wurtzite ZnS (P63mc) by hybrid DFT (HSE06) → computed VBM–CBM gap 3.7 eV [lab value: band gap 3.91 eV (2H, 2 K, gap at Gamma)]
RuSi₂ (Fm3̄m) by DFT (PBE) → computed VBM–CBM gap 0.0 eV
GaAl5N6, (10-10) film, about 9 Å thick ({11-20} on the underlying hexagonal axes), with In for the outermost Al by DFT (PBEsol) → computed VBM–CBM gap 1.2 eV
R8 Si (R3̄) by hybrid DFT (HSE06) → computed VBM–CBM gap 0.2 eV [lab value: Si (diamond cubic, Fd-3m): band gap 1.1 eV]
CuCrS2 (R3m), (11-20) surface, 5.2 Å film by vdW-DF2 → computed VBM–CBM gap 0.0 eV [lab value: CuCrS2 (R3m): band gap 0.83 eV (nanostructure, UV-vis-NIR absorption)]
CdMgF₄ (Cmmm) by HSE06@PBE → computed VBM–CBM gap 6.3 eV
4H-Ge(0001) surface (P6₃/mmc), 6.7 Å film with H-terminated surfaces by HSEsol → computed VBM–CBM gap 1.4 eV
Al₂GaSc₃N₆ (C2/m) by DFT (PBEsol) → computed VBM–CBM gap 0.9 eV
cubic SrF2 (Fm-3m), (311) surface, 10.4 Å film by DFT (PBE) → computed VBM–CBM gap 5.4 eV
AlIn₂AsSb₂ (Imm2) by DFT (LDA) (remark: doubtful: the gap is so narrow that the bands may be crossed or inverted) → computed VBM–CBM gap 0.1 eV
Au₂Sr(112̄0) surface (P6/mmm), 4.8 Å thin film by WC → computed VBM–CBM gap 0.0 eV
ZrGeSi4N8 (Pm) by TPSS → computed VBM–CBM gap 2.6 eV
SnSb₂Te₄ (R3̄m), freestanding sheet, layer count 2 by rev-vdW-DF2 → computed VBM–CBM gap 0.4 eV
Ga3AlAs4 (Cm), (010) surface, 8.2 Å film by HSE06@PBE → computed VBM–CBM gap 1.7 eV [lab value: Ga0.75Al0.25As (alloy, F-43m): band gap 1.81 eV (film, 300 K, direct, reflectivity)]
B2 AlPt (Pm-3m) by DFT (PBE) → computed VBM–CBM gap 0.0 eV [lab value: AlPt (cubic chiral B20 (FeSi type), P213): band gap 0 eV (metallic, no gap)]
wurtzite BeO(101̄0) surface (P6₃mc), 9.3 Å thin film by DFT (PBE) → computed VBM–CBM gap 5.7 eV [lab value: bulk BeO (P63mc): band gap 10.6 eV]